First-principles data

| formula | space group | system | theory | remark | result | measured |
|---|---|---|---|---|---|---|
| Sr3GeO5 | I4/mcm | - | r2SCAN0, of the electrons alone, at long wavelengths | - | birefringence Δn 0.012; real part of the refractive index 1.779 | - |
| IrO12Y6 | R-3 | - | r2SCANh | - | volume 13 Å^3/atom | - |
| CaLaP2Pt2 | P-3m1 | - | the bands' velocities (r2SCAN, with PBEsol's spin-orbit correction) | - | r2SCAN plasma energy including any spin-orbit correction 3.87 eV | - |
| kesterite Ag2ZnGeS4 | I-4 | - | HSEsol | - | magnetization M 0.0 μB/atom | - |
| Sc4TaRu5 | R-3m | - | DFT (r2SCAN) | - | volumetric mass density 8.93 g cm⁻³; energy above the lowest-energy combination of other phases 2 meV atom⁻¹; cohesive energy 6.20 eV atom⁻¹; Fermi-level density of states 0.57 per eV per atom | - |
| GdTe3 | Cmcm | - | hybrid DFT (HSE06) | - | calculated band gap 0.0 eV | - |
| AlCHf3 | Cmcm | - | DFT (r2SCAN) | - | photon-energy span of the hyperbolic band 0.01 eV; chroma C* 5; L* 73; a* -1; yellowness (b*) 5; lowest principal plasma energy 2.54 eV | - |
| Ag3RbTe2 | C2/m | - | DFT (r2SCAN) | - | high-frequency dielectric constant ε∞ (r2SCAN) 7.95 | - |
| AlCo6Fe5 | Immm | (001) surface plane | DFT (r2SCAN) | - | E_surf 2.6 J/m² | - |
| HgIn2O4 | Fd-3m | - | r2SCAN, without spin-orbit coupling, over all directions | - | conduction-band effective mass 0.14 m0 | - |
| InSbSe | P-3m1 | - | r2SCAN+rVV10 | - | formation energy -0.4 eV atom⁻¹ | - |
| monoclinic AgAsS2 | - | - | DFT (r2SCAN) | - | calculated smallest direct gap 1.90 eV | band gap 1.95 eV (powder, diffuse reflectance absorption edge) |
| As2NiZr3 | Pnma | - | DFT (r2SCAN) | - | formation energy -1.0 eV atom⁻¹ | - |
| AlFO4Sr3 | I4/mcm | - | hybrid DFT (HSE06) | - | calculated band gap 5.9 eV | - |
| GeTe4Y | Cmc21 | - | r2SCAN+rVV10 | - | calculated band gap 0.0 eV | - |
| C3Sc4 | I-43d | - | DFT (r2SCAN) | - | volumetric mass density 3.84 g cm⁻³; energy above the lowest-energy combination of other phases -46 meV atom⁻¹; cohesive energy 6.21 eV atom⁻¹ | - |
| cadmium hafnate (CdHfO3) | R-3 | - | hybrid DFT (HSE06) | - | calculated smallest direct gap 4.75 eV | - |
| Ag5Pd3 | Cmmm | - | r2SCAN+rVV10 | - | shear modulus G 41 GPa; elastic modulus (E) 113 GPa | - |
| Tc4Ti3U | Pmmm | - | DFT (r2SCAN) | - | volume 16 Å^3/atom | - |
| TbFe2Ge2 | I4/mmm | - | DFT (r2SCAN) | - | bulk elastic modulus 115 GPa | - |
| PbPt2Te3 | P-3m1 | - | r2SCAN, for the best-conducting or the mean polarisation | above a zero of ε1 at 1.01 eV that is too damped to count | energy of the lowest-lying plasmon mode for the most conducting or the mean polarization 17.04 eV | - |
| CuFeIrS4 | Imma | - | DFT (r2SCAN) | - | volumetric mass density 6.33 g cm⁻³; energy above the lowest-energy combination of other phases 57 meV atom⁻¹; cohesive energy 4.40 eV atom⁻¹; Fermi-level density of states 0.19 per eV per atom | - |
| Sb3Se2Te | P-3m1 | (0001) surface plane | r2SCAN+rVV10 | - | E_surf 0.2 J/m² | - |
| AgLaO2 | R-3m | - | Boltzmann equation in the hybrid HSE06 | - | off-diagonal share of the lattice thermal conductivity at room temperature in an HSE06 BTE calculation 0.88 %; ratio of κL along the most conductive direction to that along the least conductive at room temperature (Boltzmann transport, HSE06) 1.53; HSE06-BTE phonon thermal conductivity at room temperature, minimised over all directions 11.92 W/mK; phonon ⟨Γ/ω⟩ at room temperature (HSE06, BTE) 2.31 %; Tr(κph)/3 at room temperature at the HSE06 level 14.03 W/mK | - |